In the lab, FeCo2Ga (Fm-3m) shows a band gap of 0 eV (metallic, no gap).
Task: estimate the HSE03 result for intermetallic FeCo2Ga in Fm-3m, #225.
Answer: calculated energy gap 0.00 eV

Q: What does r2SCAN+D3(BJ) give for Ba2MgV2O8 in R-3m?
A: The effective mass of electrons is 1.95 mₑ.

Task: estimate the BEEF-vdW result for TaHfVN3 (tantalum hafnium vanadium nitride) in P-6, #174.
Answer: formation energy per atom -1.04 eV per atom

Task: estimate the optB88-vdW result for intermetallic Ti6PtAg in Pm-3, #200 (remark: doubtful: the average over energy may be far from the value at the Fermi level itself, and can even change the other way).
Answer: density of states N(E) averaged over approximately E_F ± 0.2 eV 1.262 states/eV per atom

Q: What does GGA-PBEsol give for lithium metathioborate in I-42d, #122 (remark: without LO-TO splitting)?
A: The top zone-centre optical mode is 694 1/cm.

Q: What does r2SCAN+rVV10 give for intermetallic AuPt3 in Pmmm, #47 (cell parameters taken from RhPt3)?
A: The density of states N(E) averaged over approximately E_F ± 0.2 eV is 1.193 states/eV per atom and the mean carrier speed at the Fermi energy is 3.662 10⁵ m/s.

Q: What does r2SCAN+D3(BJ)-ATM give for LaH2Br in R-3m, #166 (at 6 GPa)?
A: The calculated energy gap is 2.72 eV.

When unstrained InN (P63mc) is measured, the volume is 15.39 Å³/atom (diffraction).
Task: estimate the vdW-DF2 result for w-indium mononitride (under uniaxial strain of -1.6% in the [11-20] direction).
Answer: mean atomic volume 17.0 Å3/atom

Q: What does r2SCAN meta-GGA give for Ca2SnGeSe4 in P2/m, #10 (-2.25% isotropic strain within the (001) plane)?
A: The strain-induced change in total energy is 7.396 meV/atom and the average in-plane stress (σ_xx + σ_yy)/2 (tensile > 0) is -2.082 GPa.

Q: What does OFR2 give for InGa2AlP4 (indium gallium aluminum phosphide) in C2/m, #12 (remark: doubtful: it includes the strain energy of another functional's geometry)?
A: The formation energy per atom is -0.07 eV per atom.

Q: What does DFT-LDA give for Rb2KTlCl4 (rubidium potassium thallium chloride) in P2/m, #10?
A: The effective mass of electrons is 0.59 mₑ.

Q: What does LDA+SOC give for Al3BSb4 in R3m, #160?
A: The density of states N(E) averaged over approximately E_F ± 0.2 eV is 0.030 states/eV per atom.

Q: What does r2SCAN+D3(BJ) give for KNaMg2Si4O10F2 in C2/m, #12?
A: The direction-averaged optical dielectric constant is 2.368 and the isotropically averaged refractive index n(λ → ∞) is 1.539.

Q: What does GGA-PBEsol give for LiTaO2 (lithium tantalum oxide) in P63/mmc, #194 (remark: without LO-TO splitting)?
A: The top zone-centre optical mode is 678 1/cm.

Q: What does r2SCAN+rVV10 give for In4Ga2P3As3 in P3m1, #156?
A: The hole effective mass (harmonic mean over directions) is 0.105 mₑ.

In the lab, unstrained HfC (Fm-3m) shows a resistivity of 37 μΩ cm (295 K, handbook value).
Task: estimate the r2SCAN meta-GGA result for rock-salt hafnium(IV) carbide in Fm-3m, #225 (under uniaxial strain of +1% in the [110] direction).
Answer: intrinsic resistivity at 300 K 13.8 μΩ-cm

Task: estimate the PET-MAD-S 1.6 (machine-learned potential) result for Mg2Zn3Se2Te3 in R3m, #160.
Answer: elastic stiffness coefficient c44 16.43 GPa, Poisson's ratio (Voigt–Reuss–Hill average) 0.306, longitudinal sound velocity v_l (polycrystalline) 3.942 km s⁻¹, speed of sound (shear waves, polycrystal) 2.084 km s⁻¹ and Debye characteristic temperature from elastic data 228.7 K

Task: estimate the r2SCAN meta-GGA result for YAlN2 in I-42d.
Answer: mean atomic volume 12.7 Å3/atom

Task: estimate the HISS result for RuPtO4 (ruthenium platinum oxide) in Cmmm, #65 (remark: doubtful: the run may have ended in a false, metastable or unconverged electronic or spin state; without LO-TO splitting).
Answer: top zone-centre optical mode 837 1/cm

Task: estimate the HSE06 hybrid DFT result for TiSnS2Te2 in C2, #5.
Answer: calculated energy gap 1.80 eV

Q: What does GGA-PBEsol give for intermetallic NbCoNiAl in F-43m, #216 (at 1.5 GPa)?
A: The lowest zone-center optical phonon frequency (negative if imaginary) is 110.9 1/cm.

Task: estimate the HISS result for LaAlSeS in Pm (+1.6% biaxial strain in the (001) plane).
Answer: calculated energy gap 1.04 eV

Q: What does HSEsol+SOC give for MgZn4S4Te in R3m, #160?
A: The calculated energy gap is 0.82 eV.

Q: What does HSE06 hybrid DFT give for Na2HfF6 in P-62m?
A: The calculated direct gap E_g,dir is 9.860 eV.